First-principles data

In experiments on GeS (Pnma), the electron affinity is 4.11 eV (photoemission ionisation energy minus band gap). According to vdW-DF-cx, a sheet of orthorhombic GeS (2 layers thick) has an electron affinity of 3.5 eV.

At the PBE+D3(BJ) level, ZnGe2SiTe2 in R3m shows a volume of 26 Å³ per atom.

At the PBE level, a germanium-on-arsenic substitution (site 1 of 4) in tetragonal As1 In2 Sb1 in P4mm (on 1 of 8 sublattice sites) shows a density of states within about 0.4 eV of the Fermi level of 0.408 states/eV per atom.

According to r2SCAN, rhombohedral Li1 Mg1 O6 Os2 in R32 has a density of states within about 0.4 eV of the Fermi level of 0.537 states/eV per atom.

At the r2SCAN level, monoclinic Nb1 O4 Y1 in P2/c (remark: doubtful: it includes the strain energy of another functional's geometry) shows a formation energy of -3.4 eV per atom.

According to PET-OMat-S (machine-learned potential), hexagonal Ag1 Ni1 in P-6m2 has a formation energy of 0.3 eV per atom.

At the PBEsol level, the (001) surface of Ti2VN3 in I4/mmm (18.8 Å film) shows a density of states within about 0.2 eV of the Fermi level of 0.524 states/eV per atom.

According to HSE06@PBE, the (110) surface of HfZrO4 in I41/a (7.1 Å film) has an electron affinity of 1.4 eV.

At the PBE+D4 level, a selenium-on-chlorine substitution in rock-salt LiCl (on 1 of 27 sublattice sites) shows a net spin moment of the cell of 1 μB and a largest spin moment on one atom of 0.448 μB.

According to HSE06@PBE, the (110) surface of GeS<sub>2</sub>-II (7.9 Å thick film) has an ionization energy of 7.4 eV.

At the PBEsol level, a boron-on-carbon substitution (next to 3 Hf, 1 Nb and 2 Ta) in monoclinic C4 Hf2 Nb1 Ta1 in P2/m (25% B doping) shows a density of states within about 0.4 eV of the Fermi level of 0.264 states/eV per atom.

Experiment gives undoped Ge1 Mg1 P2 (sphalerite, F-43m) a band gap of 2.0 eV. At the HSE06 level, a silicon-on-germanium substitution in orthorhombic Ge1 Mg1 P2 in Pna2<sub>1</sub> (on 1 of 8 sublattice sites) shows a calculated widest gap near the Fermi level of 2.178 eV and a calculated gap between filled and empty levels of 2.178 eV.

According to rigid-ion Morse (force field), ilmenite-type ZnSnO<sub>3</sub> has a volume of 11 Å³ per atom.

At the PBE0 level, a neutral Ag-on-K antisite in KAgBr2 in P-3m1 (36-atom cell) shows a calculated widest gap near the Fermi level of 4.072 eV and a calculated gap between filled and empty levels of 4.072 eV.

According to GFN1-xTB (tight binding), rhombohedral Al7 As12 Ga7 Sb2 in R3 (long dopant–dopant distance) has an interaction energy of the pair (negative for attraction) of -0.051 eV.

In the lab, ZnS (F-43m) shows a longitudinal speed of sound of 5.51 km/s (β), a transverse speed of sound of 2.776 km/s (295 K, Voigt-Reuss-Hill average of measured elastic constants) and a Debye temperature of 315 K (zincblende). At the r2SCAN+D3(BJ) level, cubic ZnS shows a longitudinal speed of sound in a polycrystal of 5.588 km/s, a transverse speed of sound in a polycrystal of 2.948 km/s and an elastic Debye temperature of 366.8 K.